## Mg$_5$Zn$_2$NiO$_8$ (No. 123)
r2SCAN+U results
mean atomic volume: 9.4 Å³/atom

## Hf$_3$Nb$_2$Sb$_3$ (No. 12)
DFT-r2SCAN results
mean atomic volume: 20.5 Å³/atom

## CdInF3 (Pnma)
DFT-HSE06 results
mean atomic volume: 17.6 Å³/atom

## CsAgHfTe$_2$S (No. 11)
r2SCAN+rVV10 results
mean atomic volume: 30.1 Å³/atom

## LiRhAl$_2$ (No. 166)
DFT-r2SCAN results
mean atomic volume: 13.6 Å³/atom
experiment: LiRhAl2 (Fm-3m): volume = 13.35 Å³/atom (diffraction)

## Zr2N2Po (P21/m), no spin
DFT-r2SCAN results
mean atomic volume: 19.1 Å³/atom

## Gd$_{12}$Ga$_6$Al$_{10}$Hf$_3$O$_{48}$ (No. 148)
DFT-r2SCAN results
mean atomic volume: 12.0 Å³/atom

## CuZnBeAlTe$_4$ (No. 82)
r2SCAN+rVV10 results
mean atomic volume: 26.1 Å³/atom

## Sr$_4$PbO$_5$ (No. 87)
DFT-HSE06 results
mean atomic volume: 17.2 Å³/atom

## Li$_2$BiTaO$_6$ (No. 146)
r2SCAN+rVV10 results
mean atomic volume: 10.9 Å³/atom

## Ac$_2$Al$_9$ (No. 139)
DFT-r2SCAN results
mean atomic volume: 22.2 Å³/atom

## Sc$_4$GeSe$_3$ (No. 139)
r2SCAN+rVV10 results
mean atomic volume: 20.3 Å³/atom

## RhIr$_3$Si$_2$ (No. 11)
DFT-r2SCAN results
mean atomic volume: 13.4 Å³/atom

## silver (No. 223)
r2SCAN+rVV10 results
mean atomic volume: 17.5 Å³/atom
experiment: Ag (Fm-3m): volume = 17.06 Å³/atom (diffraction)

## MgCdGeTe$_4$ (No. 82)
r2SCAN+rVV10 results
mean atomic volume: 32.8 Å³/atom

## Cs$_3$LiCu$_2$Te$_2$S (No. 63)
r2SCANh results
mean atomic volume: 40.6 Å³/atom

## BaCaSn$_2$ (No. 11)
DFT-r2SCAN results
mean atomic volume: 35.0 Å³/atom

## Cu2ZnSnS4 (Pmn21)
DFT-HSE06 results
mean atomic volume: 20.2 Å³/atom
experiment: Cu2ZnSnS4 (I-4): volume = 20.02 Å³/atom (293 K, diffraction)

## AlCrO$_3$ (No. 148)
DFT-r2SCAN results
mean atomic volume: 9.1 Å³/atom

## CuBe$_2$GaSe$_4$ (No. 82)
DFT-r2SCAN results
mean atomic volume: 19.3 Å³/atom

## zinc tin phosphide (No. 33)
r2SCAN+rVV10 results
mean atomic volume: 22.4 Å³/atom

## TlO(OH) (Pmn21)
r2SCAN+rVV10 results
mean atomic volume: 11.2 Å³/atom

## TaPd$_2$Cu (No. 59)
DFT-r2SCAN results
mean atomic volume: 14.6 Å³/atom

## PbZr$_{31}$O$_{64}$ (No. 111)
DFT-r2SCAN results
mean atomic volume: 11.4 Å³/atom